{"compound": "Sn2GeSi9", "space_group": "Cm", "method": "PBEsol", "bulk modulus B0 [GPa]": 79}
{"compound": "AlBN2", "space_group": "Imm2", "method": "LDA", "remark": "doubtful: it includes the strain energy of another functional's geometry", "E_form [eV atom⁻¹]": -1.41}
{"compound": "TlSe", "space_group": "I4/mcm", "method": "LDA", "E_form [eV atom⁻¹]": -0.23, "experiment": "formation enthalpy -61.3 kJ/mol (298 K)"}
{"compound": "AlAgSeS", "space_group": "I212121", "method": "PBEsol", "atomic volume [Å^3/atom]": 22.3}
{"compound": "SnAg2BaS4(010)", "space_group": "I222", "system": "7.1 Å thick layer", "method": "LDA", "valence band maximum below the vacuum level [eV]": 5.95}
{"compound": "Ti2Ni2In", "space_group": "P42/mnm", "method": "PBEsol", "density of states N(E) averaged over approximately EF ± 0.4 eV [states/eV per atom]": 0.750}
{"compound": "GaCu2ScO4(11-20)", "space_group": "P-3m1", "system": "6.2 Å thick layer", "method": "r2SCAN", "average nearest-neighbor distance [Å]": 1.857, "distance between the top and bottom atomic planes of the slab [Å]": 4.707, "min. internuclear distance [Å]": 1.817}
{"compound": "ordered Ga0.2Al0.8As(11-20)", "space_group": "R3m", "system": "8.1 Å thick layer", "method": "LDA", "valence band maximum below the vacuum level [eV]": 5.35}
{"compound": "zinc-blende Si0.5Ge0.5", "system": "point defect In_Si, 1-in-16 replacement", "method": "PBEsol", "a [Å]": 5.586, "mean dopant–neighbour distance over the 4 closest atoms [Å]": 2.559, "volumetric strain based on volume per atom [%]": 1.604}
{"compound": "Cs4PBr", "space_group": "R-3m", "system": "neutral Br vacancy, 24-atom cell", "method": "PBE", "mean radial displacement of the defect's first coordination shell (positive outward) [Å]": 0.087, "maximum change in position of a host atom [Å]": 0.108}
{"compound": "3R-WS2", "space_group": "R3m", "system": "sheet, 1 layer", "method": "HSE06@PBE", "valence band maximum below the vacuum level [eV]": 5.95, "experiment": "WS2 (R3m): ionisation energy 5.74 eV (film, 1 layer)"}
{"compound": "NbTi6N7", "space_group": "R-3m", "system": "point defect C_N (site 1 of 4), doped with 14.3% carbon", "method": "PBE", "density of states N(E) averaged over approximately EF ± 0.4 eV [states/eV per atom]": 0.422}
{"compound": "CrNaSe2(11-20)", "space_group": "R-3m", "system": "7.4 Å thick layer", "method": "PBEsol", "average nearest-neighbor distance [Å]": 2.547, "distance between the top and bottom atomic planes of the slab [Å]": 5.790, "min. internuclear distance [Å]": 2.393}
{"compound": "Al2GaN3", "space_group": "P2", "system": "point defect O_N (next to 2 Al and 2 Ga), 1-in-12 replacement", "method": "PBEsol+D3", "remark": "doubtful: it includes the strain energy of another functional's geometry", "substitutional energy [eV]": -0.27}
{"compound": "C15 Zn2Mg", "system": "point defect Sc_Mg, 1-in-8 replacement", "method": "r2SCAN", "density of states N(E) averaged over approximately EF ± 0.4 eV [states/eV per atom]": 0.290}
{"compound": "orthorhombic tridymite (SiO2)", "space_group": "C2221", "system": "(110) surface, 8.8 Å thick layer", "method": "LDA", "CBM depth below vacuum [eV]": 4.93, "experiment": "SiO2 (amorphous): electron affinity 0.9 eV (300 K, approximate)"}
{"compound": "Ti2LaNaO6", "space_group": "Cmmm", "method": "PBE", "atomic volume [Å^3/atom]": 11.9}
{"compound": "EuCa(11-20)", "space_group": "P-6m2", "system": "7.8 Å thick layer", "method": "PBE", "remark": "doubtful", "density of states N(E) averaged over approximately EF ± 0.2 eV [states/eV per atom]": 1.467, "spin polarization ratio near the Fermi energy [%]": 33.21}
{"compound": "rhombohedral Bi", "space_group": "R-3m", "system": "point defect Sb_Bi, doped with 6.25% antimony", "method": "LAK", "remark": "doubtful", "density of states N(E) averaged over approximately EF ± 0.4 eV [states/eV per atom]": 0.118}
{"compound": "Y3Sc4InN8", "space_group": "Pm", "system": "neutral Y vacancy (site 3 of 3), 32-atom cell, from the pure elements", "method": "PBE", "formation energy [eV]": 8.65}
{"compound": "V3BiSb", "space_group": "R-3m", "method": "r2SCAN", "remark": "doubtful: the cell and its end members may not have kept one structure", "mixing energy relative to V3Sb2 and V3Bi2 in the R-3m structure [meV per atom]": 27.44}
{"compound": "NiFeBeSi", "space_group": "F-43m", "method": "PET-OMat-S (machine-learned potential)", "Hill-averaged shear modulus GH [GPa]": 105.8, "Young's modulus (Voigt–Reuss–Hill average) [GPa]": 273.9, "C11 [GPa]": 309.0, "C12 [GPa]": 179.4, "C44 [GPa]": 146.9, "polycrystalline Poisson's ratio ν (Hill average)": 0.295}
{"compound": "Zn4Mg3O7", "space_group": "R3m", "system": "point defect V_Mg[0] (site 1 of 3), 42-atom host supercell", "method": "PBE", "net magnetic moment of the simulation cell (spin only) [μ_B]": 1.957, "largest atomic spin magnetic moment [μ_B]": 0.328}
{"compound": "Zn2PI(11-20)", "space_group": "R3m", "system": "4.0 Å thick layer", "method": "revPBE", "theoretical band gap Eg [eV]": 2.78}